First-principles data

[SevenNet-l3i5 (machine-learned potential)] La2Ag2O5 [No. 12], -4.5% equibiaxial strain in (100) (remark: without LO-TO splitting): highest Γ-point phonon frequency = 626 cm⁻¹
[r2SCAN] Si [Ia-3], -1% biaxial strain in the (111) plane: volume per atom = 18.0 Å3/atom [observed: unstrained Si (Ia-3): volume 18.26 Å³/atom (diffraction)]
[PBEsol] Rb2Na2ZrS3Se [No. 1]: formation energy = -1.30 eV/atom
[HSE06+D3(BJ)] F [No. 87] (remark: without LO-TO splitting): highest Γ-point phonon frequency = 1099 cm⁻¹
[HSE06] Rb2AgAuTe2 [No. 187], at the lattice parameters of K2AgAuTe2 (remark: without LO-TO splitting): highest Γ-point phonon frequency = 150 cm⁻¹
[PBEsol] TaGe2 [No. 70]: volume per atom = 15.9 Å3/atom [observed: TaGe2 (P6222): volume 15.79 Å³/atom (diffraction)]
[r2SCAN] MgZnO2 [No. 166]: total energy with respect to the P-6m2 structure = -9.52 meV/atom
[MS-PBEl] Ta4Cr3 [No. 139]: theoretical Eg = 0.00 eV
[PBEsol] SnPo [No. 216] (remark: without LO-TO splitting): highest Γ-point phonon frequency = 102 cm⁻¹
[r2SCAN] Zr6Zn4InSn [No. 139]: near-Fermi-level density of states (DOS, window half-width ≈ 0.4 eV) = 0.722 states/eV per atom, maximum zone-centre phonon frequency ω_max of the modelled cell = 235.9 cm⁻¹, ΔE_mix vs. P4/mmm Zr3Zn2In and P4/mmm Zr3Zn2Sn = -10.65 meV/atom
[PBEsol] Ag2In5Al [No. 139]: theoretical Eg = 0.00 eV
[MACE-MPA-0 (machine-learned potential)] HfTi2SiO8 [No. 35]: lowest q = 0 optical phonon frequency ν_opt (minus sign if imaginary) = -70.77 cm⁻¹
[HISS] InAl3Sb4 [R3m], on the lattice of GaAl3Sb4: theoretical Eg = 1.57 eV
[HSE06] ZnCdCu4O6 [Pmm2]: formation energy = -0.65 eV/atom
[PBEsol] Ag3GaP2O8 [No. 12], at the lattice parameters of Na3GaP2O8: relative permittivity εr (electronic contribution, averaged over directions) = 4.155, long-wavelength index of refraction (isotropic average) = 2.038
[r2SCAN+rVV10] Zr2TiS6 [C2/m]: formation energy = -1.77 eV/atom
[r2SCAN] GaAl3BAs5 [No. 160], -0.75% equibiaxial strain in (0001) (remark: without LO-TO splitting): highest Γ-point phonon frequency = 642 cm⁻¹
[PBEsol] Ba4PtPd [No. 12]: lowest q = 0 optical phonon frequency ν_opt (minus sign if imaginary) = 36.77 cm⁻¹
[HSE06] HfW2VC4 [No. 139]: near-Fermi-level density of states (DOS, window half-width ≈ 0.2 eV) = 0.401 states/eV per atom
[PET-OMat-S (machine-learned potential)] CaAu2GaGe [No. 107] (remark: without LO-TO splitting): highest Γ-point phonon frequency = 220 cm⁻¹
[r2SCAN] CaCuO2 [No. 123], -2% axial strain in the [100] direction: volume per atom = 11.5 Å3/atom
[PBEsol] MgAuZn [No. 6]: volume per atom = 16.3 Å3/atom
[r2SCAN] β-CoAl: volumetric mass density = 6.354 g/cm^3, mean nearest-neighbor separation = 2.443 Å, avg. distance from Co to its 8 NNs = 2.443 Å [observed: density 6.04 g/cm³]
[HISS] Zr2PtH2 [No. 139]: lowest q = 0 optical phonon frequency ν_opt (minus sign if imaginary) = 110.1 cm⁻¹